First-principles data

According to PBE, Au on Ir(111) has a d-band centre of -3.72 eV, a lowest exchange energy with the second layer of 1.48 eV, a height of OH above the scaling line of 0.16 eV and an overpotential of oxygen reduction of 0.784 V.

According to r2SCAN+rVV10, the (001) surface of ThP2 [P4/nmm] (remark: perhaps lowered by a distortion) has a surface energy of 0.99 J/m².

At the DFT-PBE level, the H3C–Si–O–Si(NH)–SH surface dimer shows a strain and crowding energy of 1.12 eV per dimer.

According to r2SCAN+rVV10, the (103) surface of CaBe2N2 [I4/mcm] has a surface energy of 1.45 J/m².

At the HSE (33% exact exchange) with charged-cell correction level, a crystal of GaAs with beryllium doping of 10^19.9 per cm³, thermally annealed at 350 °C following 1000 °C growth at anion share 0.5 under hydrogen at 10^−3.5 bar shows an acceptor level of 0.0205 eV.

According to DFT-PBE, ThZn2 [P6/mmm] has a volume of 21.6 Å³ per atom. In experiments on it, the volume is 21.71 Å³/atom (diffraction).

According to DFT-r2SCAN, the (112) surface of PrMgGe [P4/nmm] has a surface energy of 0.95 J/m².

According to DFT-HSE06, hexagonal BiCuYb [#186] has a calculated band gap of 0.00 eV.

According to DFT-r2SCAN, the (10-13) facet of hexagonal W2CO2 [#187] (remark: perhaps lowered by a distortion) has a surface energy of 3.09 J/m².

At the r2SCAN+rVV10 level, tetragonal InPS4 [#82] shows a net moment of 0.00 μB per atom.

According to DFT-r2SCAN, orthorhombic AlNi2Tb2 [#71] has an energy of formation of -0.54 eV per atom.

According to PBE activation and segregation energies in a Korhonen-type stress, solute and void model, 0.12% In-doped Cu with 200 nm grains and Σ5(100) twist GBs has a log10 of the lifetime in hours of 2.99.